Calculated properties

Q: What does revTPSS give for FeCo5 (space group Cmmm)?
A: The crystal density is 9.16 g/cm³ and the density of states at the Fermi level is 0.88 per eV per atom.

Q: What does r2SCAN+rVV10 give for Pr3Re2O10 (space group #12) (remark: 4f moments left out)?
A: The highest magnetic moment on any atom is 0.16 Bohr magnetons, the magnetisation μ_0M is 0.00 T and the energy of the lowest non-ferromagnetic order relative to the ferromagnetic state is -5 meV per magnetic atom.

Q: What does r2SCAN meta-GGA give for the (112) surface of Sc6CoRu5 (space group Immm)?
A: The surface energy per unit area is 1.97 J/m2.

Task: estimate the GGA-PBEsol result for Nb2CH2 (space group #164).
Answer: modulus of rigidity (G) 109 GPa and Young's modulus (Y) 281 GPa

Q: What does r2SCAN meta-GGA give for Gd4Si3S12 (space group #14)?
A: The average volume per atom is 23.5 Å3/atom.
Measurements on it find a volume of 22.93 Å³/atom (diffraction).

Q: What does r2SCAN+rVV10 give for the (010) face of Cs2SiS3 (space group #12)?
A: The surface energy per unit area is 0.26 J/m2.

Q: What does B3LYP give for tetragonal perovskite PbTiO3?
A: The computed energy band gap is 3.76 eV.

Q: What does r2SCAN meta-GGA give for the (130) surface of La2Pt3GaSi4 (space group Ibam)?
A: The surface energy per unit area is 1.28 J/m2.

Q: What does r2SCAN meta-GGA give for the (001) face of Zr5Co4Ni (space group #123)?
A: The H adsorption energy (r2SCAN) is -0.83 eV, the O adsorption energy (r2SCAN) is -3.21 eV and the r2SCAN-calculated ΔΔE_ads(H − O) is 2.38 eV.

Q: What does r2SCAN meta-GGA give for an interstitial H atom (H_i) in HfVP (space group #62) (remark: in a cell of 24 atoms)?
A: The interstitial hydrogen binding energy is -0.21 eV and the volume occupied by a single inserted H atom is 2.3 Å³.

Task: estimate the r2SCAN+rVV10 result for Sr2Bi2S5 (space group P-3m1).
Answer: net magnetic moment μ 0.00 Bohr magnetons per atom

Task: estimate the r2SCAN meta-GGA result for the (01-11) face of SrPbLa8Si6O26 (space group #143).
Answer: surface energy per unit area 1.17 J/m2

Q: What does r2SCAN meta-GGA give for K3AsS3 (space group #198)?
A: The net magnetic moment μ is 0.00 Bohr magnetons per atom.

Q: What does the study of a defect in DD-RSH-CAM (with r2SCAN's lattice and size correction) give for Si-site Cr (Cr_Si) in 6H-SiC?
A: The DD-RSH-CAM acceptor ionisation energy of the defect, measured from the valence band edge is 2.25 eV and the deepest defect level from the nearest band edge (DD-RSH-CAM) is 0.90 eV.

Task: estimate the r2SCAN+rVV10 result for the (001) face of TiSeCl (space group #11).
Answer: surface energy per unit area 0.14 J/m2

Q: What does r2SCAN+rVV10 give for Ti3N2 (space group #71)?
A: The crystal density is 5.06 g/cm³, the E_hull (compound itself excluded from the hull) is 5 meV/atom, the cohesion energy is 6.60 eV per atom and the density of states at the Fermi level is 0.46 per eV per atom.

Q: What does r2SCAN meta-GGA give for LaZrSb (space group I4/mmm)?
A: The ΔH_f is -0.95 eV per atom.

Task: estimate the r2SCAN meta-GGA result for Sr3AgSn12O16 (space group #1).
Answer: bulk modulus 28 GPa

Q: What does r2SCANh give for Ga16Sn7OsO32 (space group Cm)?
A: The net magnetic moment μ is 0.00 Bohr magnetons per atom.

Task: estimate the r2SCAN meta-GGA result for the (21-30) face of Zr5Sn3Si (space group #193).
Answer: WF 4.14 eV

Task: estimate the r2SCAN meta-GGA result for the (102) surface of CdZn3O4 (space group I-42m).
Answer: surface energy per unit area 1.05 J/m2

Q: What does r2SCAN meta-GGA give for Ti4CN3 (space group R-3m)?
A: The fully quasi-harmonic mean linear thermal expansivity at room temperature computed with r2SCAN is 7.3 ppm/K and the percentage of the positive CTE contribution offset by negative-Grüneisen modes at room temperature (r2SCAN) is 0.00 %.

Q: What does r2SCAN meta-GGA give for the (120) surface of LaGd7Ga8O24 (space group Cm)?
A: The surface energy per unit area is 1.35 J/m2.

Task: estimate the r2SCAN meta-GGA result for the neutral Ir vacancy (V_Ir) in Ru5Ir3 (space group #25) (Ir-rich).
Answer: defect formation energy 1.72 eV